With GGA-PBEsol, we obtain for cadmium sulfate [Cmcm] a calculated density of 4.736 g cm⁻³, a nearest-neighbor distance averaged over all atoms of 1.613 Å, an a-axis lattice constant of 6.771 Å, a b-axis lattice constant of 6.331 Å, a unit cell dimension c of 6.821 Å and a Cd-site bond length averaged over the 8 nearest neighbours of 2.431 Å. In experiments on CdSO4 (Pmn21), the density is 4.691 g/cm³ (given as specific gravity).

Calculations on PtCoNi6 [P4/mmm] with PET-OMat-S (machine-learned potential) yield a Hill shear modulus of 90.62 GPa, a VRH Young's modulus of 236.6 GPa, a C11 of 277.4 GPa, a C12 of 163.8 GPa, a C13 of 166.0 GPa and a C33 of 279.0 GPa.

With r²SCAN, we obtain for Pb3SnTi2O9 [Cmmm] (remark: doubtful) a hole eff. mass (directional harmonic avg.) of 0.533 m_e.

Calculations on ZrSi2O6 [C2] with GGA-PBE yield a calculated density of 2.748 g cm⁻³, a nearest-neighbor distance averaged over all atoms of 1.667 Å, an a-axis lattice constant of 9.977 Å, a b-axis lattice constant of 5.003 Å, a unit cell dimension c of 5.898 Å and a β angle of the conventional unit cell of 91.81 °.

Calculations on Ta5CO4 [R-3m] (at 3 GPa) with GGA-PBEsol yield a volume per atom of 11 Å^3/atom.

Calculations on ordered SnSe0.5Te0.5 [P4/mmm] with GGA-PBEsol yield a wavenumber of the lowest-lying optical phonon at the Brillouin zone centre (negative if imaginary) of -50.17 1/cm.

With GW (G0W0 from PBE), we obtain for cubic barium stannate [Pm-3m] (with the lattice vectors of PbSnO3) a calculated minimum direct band gap of 2.554 eV. Experimentally, unstrained BaSnO3 (cubic perovskite, Pm-3m) has a smallest direct gap of 3.1 eV (single crystal, optical transmission).

Calculations on GeSc2Se2Te2 [I-4m2] (+2% isotropic strain within the (001) plane) with GGA-PBEsol yield an electron band mass of 0.48 m_e.

Calculations on Hf2CSi [R-3m] with PET-OMat-S (machine-learned potential) yield a wavenumber of the lowest-lying optical phonon at the Brillouin zone centre (negative if imaginary) of 116.6 1/cm.

With MACE-MPA-0 (machine-learned potential), we obtain for Mo6CuPt [Pm-3] a wavenumber of the lowest-lying optical phonon at the Brillouin zone centre (negative if imaginary) of 58.47 1/cm.

Calculations on Ti5Al2C3 MAX phase (under uniaxial strain of +0.5% in the [0001] direction) with GGA-PBE yield a DOS near EF (about ±0.2 eV) of 0.321 states/eV per atom, an E_strained − E_unstrained of 0.284 meV per atom and a uniaxial stress σ (positive in tension) of 1.306 GPa.

With GGA-PBEsol, we obtain for ordered In0.8Al0.2P [Cm] a formation enthalpy of -0.3 eV/atom.

With PET-MAD-S 1.6 (machine-learned potential), we obtain for cubic lead titanate a Hill shear modulus of 96.42 GPa, a VRH Young's modulus of 244.6 GPa, a C11 of 294.0 GPa, a C12 of 117.0 GPa, a C44 of 102.1 GPa and a ν_VRH of 0.268. Experimentally, it has a C11 of 234 GPa (cubic paraelectric, 783 K) and a C44 of 62 GPa (cubic paraelectric, 783 K). Experimentally, PbTiO3 (P4mm) has a Young's modulus of 81 GPa (298 K). Experimentally, PbTiO3 (perovskite, P4mm) has a Poisson's ratio of 0.2 (ceramic, approximate).

With PBE+D3(BJ), we obtain for ordered W0.25Mo0.75S2 [Imm2] a maximum first-shell Mo–neighbour separation r_max of 2.406 Å.

With PBE+D3, we obtain for HgCd2S2Se [P3m1] (biaxially strained by -2.4% in the (0001) plane, cell otherwise fixed) a calculated minimum direct band gap of 0.278 eV.

Calculations on SnSi4CGe4 [R3m] (P = 6 GPa) with GFN1-xTB (tight binding) yield a DOS near EF (about ±0.2 eV) of 0.128 states/eV per atom.

Calculations on In2GaAl3P6 [Cm] with HSE06@PBE yield a calculated band gap of 2.1 eV.

With SCC-DFTB (tight binding), we obtain for 4H diamond (C) [P63/mmc] a volume per atom of 6 Å^3/atom. In experiments on C (Fd-3m), the volume is 5.67 Å³/atom (293 K, diffraction).

With PET-MAD-S 1.6 (machine-learned potential), we obtain for HfTiMo2C4 [C2/m] (under uniaxial strain of -3% in the [010] direction, other dimensions fixed) an E_strained − E_unstrained of 15.20 meV per atom and a uniaxial stress σ (positive in tension) of -15.42 GPa.

With LDA, we obtain for TiCo6Ge6 [P6/mmm] (-4.5% biaxial strain in the (0001) plane) a volume per atom of 11 Å^3/atom.

Calculations on MgCoO2 [Pmmm] with MS2 yield a largest atomic spin magnetic moment of 2.542 μ_B.

Calculations on cubic strontium titanate [Pm-3m] (under uniaxial strain of +2% in the [110] direction) with HSE06 yield a calculated minimum direct band gap of 3.586 eV. Experiment gives unstrained SrTiO3 (cubic perovskite, Pm-3m) a smallest direct gap of 3.75 eV.

With PBE+D3(BJ), we obtain for rocksalt magnesium oxide (under uniaxial strain of +0.75% in the [110] direction) a hole eff. mass (directional harmonic avg.) of 0.860 m_e, an E_strained − E_unstrained of 0.428 meV per atom and a uniaxial stress σ (positive in tension) of 2.309 GPa.

Calculations on cubic tungsten trioxide (+0.75% isotropic strain within the (001) plane) with BLYP (remark: without LO-TO splitting) yield a highest-frequency Γ mode without LO–TO splitting of 560 1/cm.

With r²SCAN+D3(BJ), we obtain for BaAs2 [P6/mmm] (on the lattice of BaSi2) (remark: doubtful) a mean Fermi speed of 7.255 10⁵ m/s.

With GGA-PBE, we obtain for β-tungsten disilicide (-1.5% isotropic strain within the (0001) plane) an a-axis lattice constant of 4.544 Å, a unit cell dimension c of 6.720 Å, a calculated density of 9.952 g cm⁻³, a nearest-neighbor distance averaged over all atoms of 2.586 Å, a minimum first-shell coordination distance d_min of Si of 2.578 Å and a maximum first-shell Si–neighbour separation r_max of 2.646 Å. As measured, unstrained WSi2 (CrSi2 type (C40), P6222) has a density of 10.12 g/cm³ (X-ray density). As measured, unstrained WSi2 (CrSi2 type, hexagonal, P6222) has a = 4.614, c = 6.414 Å (300 K).

With PET-MAD-S 1.6 (machine-learned potential), we obtain for VIrSi2 [Pmc21] (-3% isotropic strain within the (001) plane) an E_strained − E_unstrained of 12.62 meV per atom and a ⟨σ∥⟩ (tension positive) of -5.103 GPa.

Calculations on Ga5AlN6 [P31m] (+4.5% isotropic strain within the (0001) plane) with GGA-PBEsol yield a strain perpendicular to the (0001) plane of -2.188 %.

Calculations on BaSrZr2O6 [Amm2] (+0.5% biaxial strain in the (001) plane) with GGA-PBEsol yield an E_strained − E_unstrained of 0.593 meV per atom and a ⟨σ∥⟩ (tension positive) of 1.509 GPa.

With PBE+U, we obtain for FeSnVO6 [P42nm] a formation enthalpy of -2.0 eV/atom.

With GGA-PBE, we obtain for MoSiC2 [Amm2] (ordering with Pm symmetry, 67% of pairs unlike) a volume per atom of 12 Å^3/atom.

With PBE+U, we obtain for nickel tungstate [P2/c] a largest atomic spin magnetic moment of 1.800 μ_B. When it is measured, the ordered moment is 2.25 μB (single crystal, for Ni, single-crystal neutron diffraction).